Simulation summary

[r2SCAN meta-GGA] double perovskite Sr₂NiWO₆(100) slab (I4/m, No. 87): ionization potential = 5.73 eV
[r2SCAN meta-GGA] GeSiTe₃ (P3̄1m, No. 162): bulk modulus = 22 GPa
[HSE06 hybrid DFT] TlBaIO6 (P312): energy of formation = -1.06 eV per atom
[r2SCAN meta-GGA] ZrVAs (Pnma, No. 62): bulk modulus = 141 GPa
[phonons alone in r²SCAN, at 300 K] Ba₇LaRh₃ (Cm, No. 8) (remark: relaxed again to a volume 9% larger than its try's): mean free path of electrons at 300 K in r2SCAN, with any correction for spin-orbit coupling = 7.8 nm, phonon-limited resistivity at 300 K in r2SCAN, with any correction for spin-orbit coupling = 52.91 μΩ cm
[r2SCAN meta-GGA] Ba₄In₂O₇ (P2₁/c, No. 14): bulk modulus = 76 GPa
[HSE06, with r²SCAN's spin-orbit correction] ordered Na₁.₅Li₀.₅ThS₃ (C2/m, No. 12): theoretical band gap in the photodiode = 3.74 eV
[r2SCAN meta-GGA] Nb₃Al (P6₃/mmc, No. 194): root-mean-square Fermi velocity = 2.86 10⁵ m/s, plasma frequency along a = 2.99 eV, plasma frequency along b = 2.99 eV, plasma frequency along c = 5.25 eV
[r2SCAN meta-GGA] ZnNi2O4 (I41/a): density = 5.98 g/cm³, energy above competing phases = -36 meV/atom, cohesive energy = 4.41 eV/atom
[r2SCAN meta-GGA] Li₅ReO₅(001) slab (C2/m, No. 12): ionization potential = 1.70 eV
[r²SCANh] CaLaMgSbO₆ (Pc, No. 7): net moment = 0.00 μB per atom
[r2SCAN meta-GGA] InGeO₂ (R3m, No. 160): density = 5.89 g/cm³, energy above competing phases = 268 meV/atom, cohesive energy = 4.22 eV/atom, states at Fermi level = 0.12 per eV per atom
[r2SCAN meta-GGA] ZrMoO₅(010) slab (C2/c, No. 15): surface energy = 0.53 J/m²
[r²SCAN0] Sr₂HfO₄ (P4₂/ncm, No. 138): net moment = 0.00 μB per atom
[r²SCAN+rVV10] Ac3AlSe6 (Cmc21): volume = 31.8 Å³ per atom
[r2SCAN meta-GGA] AuInS₂ (I4̄2d, No. 122): volume = 24.2 Å³ per atom
[phonons at Γ and the response to a field (r²SCAN)] Ag₂ZnIn₂S₅ (Cm, No. 8): static permittivity, as AMSET was given it = 9.7, polar phonon's effective energy = 34 meV
[r²SCAN+U] inverse spinel NiGa₂O₄ (Imma, No. 74) (remark: without LO-TO splitting): top optical phonon = 727 cm⁻¹
[r²SCAN+D4] Bi₄GeTe₇ (P3̄m1, No. 164) (remark: without spin-orbit coupling): theoretical band gap = 0.86 eV [measured: band gap = 0.21 eV (powder, temperature dependence of resistivity in the intrinsic region)]
[HSEsol] chalcopyrite MgSnAs₂: net moment = 0.00 μB per atom
[r²SCAN+U] HfVO4 (P2/c): bulk modulus = 245 GPa
[r2SCAN meta-GGA] CuZr₂S₄ (Fd3̄m, No. 227): theoretical band gap = 0.00 eV
[Boltzmann transport at a constant relaxation time (r²SCAN's bands fitted to HSE06's, with spin-orbit coupling)] wurtzstannite Cu₂ZnSnS₄, temperature: 300, bands: hse06, doping: 19: Seebeck coefficient with 10¹⁹ holes per cm³ at 300 K from the bands alone = 306 μV/K, conductivity mass with 10¹⁹ holes per cm³ at 300 K = 0.89 mₑ, complexity factor with 10¹⁹ holes per cm³ at 300 K = 1.3, peak power factor with holes at 300 K for 10 fs = 7.4 μW/(cm K²), peak power factor with holes at 300 K for 10 fs along the best axis = 10.4 μW/(cm K²), ratio of the best axis's peak power factor with holes at 300 K to the worst axis's at that doping = 1.4
[r2SCAN meta-GGA] alpha-MoSi₂(103) slab: surface energy = 2.42 J/m²
[a fit to the RPA's screening (on r²SCAN's bands)] TiSnO4 (I41md): inverse range of the screening = 1.43 Å⁻¹
[r²SCAN+rVV10] LiY3Te4 (I4/mmm), (100) surface: surface energy = 0.54 J/m²
[vdW-DF3-opt2] BaZn₂O₃ (Immm, No. 71): energy of formation = -1.99 eV per atom
[r2SCAN meta-GGA] Mo₃Os₂C(310) slab (P4₁32, No. 213): surface energy = 3.08 J/m²
[Boltzmann equation in r²SCAN] Rb₂Sb₄O₁₁ (C2/m, No. 12): share of the lattice thermal conductivity that is tunnelling between modes at 300 K by the Boltzmann equation in r2SCAN = 16.13 %, ratio of the lattice thermal conductivity in r2SCAN at 300 K in the best direction to that in the worst = 1.43, lattice thermal conductivity in r2SCAN at 300 K in the worst direction = 1.65 W/(m K), mean width of the phonons, as a share of their frequency, in r2SCAN at 300 K = 1.6 %, mean lattice thermal conductivity at 300 K by the Boltzmann equation in r2SCAN = 2.02 W/(m K)
[r²SCAN+rVV10] Ca₃CdTe₄(331) slab (P4̄3m, No. 215): surface energy = 0.50 J/m²
[r²SCAN, from the elastic constants] LiTaO₂ (P6₃/mmc, No. 194): longitudinal sound speed of a polycrystal = 5.89 km/s, shear sound speed of a polycrystal = 3.51 km/s, Debye temperature from the elastic constants = 528 K
[r2SCAN meta-GGA] B2 CaCd (Pm3̄m, No. 221): ratio of the second-greatest to the greatest of the three principal plasma energies = 1, share of sunlight that a flat surface absorbs = 30 %, transmittance of daylight through a film 200 nm thick = 0.00 %, plasmonic quality −ε1/ε2 at 555 nm = 0.22, reflectance at 555 nm = 51 %, contrast of the reflectance between polarisations at 555 nm = 0 points